Simulation summary

1. wurtzite CdSe in P63mc: PBEsol formation energy -0.6 eV/atom; vs lab value: formation enthalpy -136.6 kJ/mol (α, 298.15 K, emf)
2. In3ClBr2 in P-6m2: PBEsol mean atomic volume 33 Å³/atom
3. Cd5ZnS3Se3 in P3m1: Stillinger-Weber (force field) mean atomic volume 25 Å³/atom
4. TiMoSSe3 in P3m1: PBE+D3(BJ) density of electronic states g(E) within roughly 0.4 eV on either side of the Fermi level 0.271 states/eV per atom
5. PbReS2Se2 in P3m1: RPBE calculated E_g 0.0 eV
6. Pb2BiTaO6 in I4/m: MACE-MPA-0 (machine-learned potential) mean atomic volume 15 Å³/atom
7. SbSe3 in P4/mmm: PBEsol+D3+SOC density of electronic states g(E) within roughly 0.2 eV on either side of the Fermi level 0.554 states/eV per atom
8. SnC2O6 in C2: MACE-MPA-0 (machine-learned potential) (remark: without LO-TO splitting) highest phonon wavenumber at q = 0 (without LO–TO splitting) 1037 cm^-1
9. Si4CSn3 in Pm, +0.8% uniaxial strain along [100]: r2SCAN a 5.694 Å, length of lattice vector b 3.862 Å, c-axis length 8.016 Å, density 4.526 g/cm^3, nearest-neighbor distance averaged over all atoms 2.242 Å, shortest Si–neighbor distance in the first coordination shell 1.907 Å
10. NbAlN2 in P3m1: PET-OMAD-S (machine-learned potential) formation energy -1.0 eV/atom
11. δ-MoN in P63mc: PET-OMat-S (machine-learned potential) mean atomic volume 10 Å³/atom; vs lab value: volume 10.01 Å³/atom (diffraction)
12. BAlN2 in P-4m2: SevenNet-0 (machine-learned potential) mean atomic volume 8 Å³/atom
13. Se in C2/m, at 4.5 GPa: WC calculated E_g 0.0 eV; vs lab value: Se (hexagonal, P3121) at ambient pressure: band gap 1.74 eV (300 K, direct)
14. GaAlN2 in R-3m: PET-OMat-S (machine-learned potential) mean atomic volume 9 Å³/atom
15. Ge2SbScSe5, 2D sheet, +1% biaxial strain in its plane: PBEsol elastic strain energy 1.413 meV atom⁻¹, mean normal membrane stress (tension positive) 1.673 N/m
16. Al2SeS in Pmn21: PBEsol (remark: doubtful) mean atomic volume 24 Å³/atom
17. Ga2AlAs3 in P63mc: PET-MAD-S 1.6 (machine-learned potential) energy relative to the P3m1 ordering with 17% unlike pairs 0.493 meV atom⁻¹
18. In2AlN2Sb in P3m1: PET-OMAD-S (machine-learned potential) mean atomic volume 18 Å³/atom
19. Ge3Si3N8 in Pm, +1.5% biaxial strain in the (001) plane: LDA calculated E_g^dir 3.490 eV
20. BAs, 2D sheet: PBEsol VBM depth below vacuum 5.0 eV
21. Mo3CrN4 in P2/m: PBE (remark: doubtful) calculated E_g 0.0 eV
22. Y2ScAlN4 in R-3m: PET-OMat-S (machine-learned potential) formation energy -1.6 eV/atom
23. Cd2ZnS2Se in P3m1, +3.6% uniaxial strain along [11-20], other dimensions held: SevenNet-0 (machine-learned potential) elastic strain energy 7.640 meV atom⁻¹, tension-positive uniaxial stress 2.640 GPa
24. HfNb2O6 in C222: LAK (remark: doubtful: it includes the strain energy of another functional's geometry) formation energy -2.9 eV/atom
25. Cs2PbGeI6 in Fm-3m: PET-OMat-S+D3(BJ) (machine-learned potential) formation energy -1.2 eV/atom
26. Ta2VC3 in C2/c: r2SCAN a 5.359 Å, length of lattice vector b 9.324 Å, c-axis length 5.365 Å, density 11.78 g/cm^3, nearest-neighbor distance averaged over all atoms 2.136 Å, β (conventional cell) 109.3 deg
27. Al4TeSe2S in P3m1, +1.5% shear strain between [1-100] and [11-20]: HSE06 calculated E_g^dir 2.064 eV
28. Sc3Co2Ge2Si in Cmcm: PBE maximum local spin moment 0.000 μ_B
29. spinel FeCr2O4, -1% biaxial strain in the (001) plane: PBEsol net magnetization 0.3 μB per atom; vs lab value: unstrained FeCr2O4 (spinel, Fd-3m): saturation moment per atom 0.12 μB
30. CoPtNi2 in Pmmm: EAM (force field) Voigt–Reuss–Hill shear modulus 61.41 GPa, modulus of elasticity (Hill average) 166.8 GPa, ν (Hill average) 0.358, longitudinal wave velocity of the polycrystalline aggregate 4.578 km s⁻¹, transverse acoustic velocity v_T in polycrystalline form 2.151 km s⁻¹, θ_D from elastic constants 318.3 K
31. GeSiO4 in P21/c: r2SCAN mean atomic volume 9 Å³/atom
32. marcasite-type OsP2: PBE (remark: without LO-TO splitting) highest phonon wavenumber at q = 0 (without LO–TO splitting) 524 cm^-1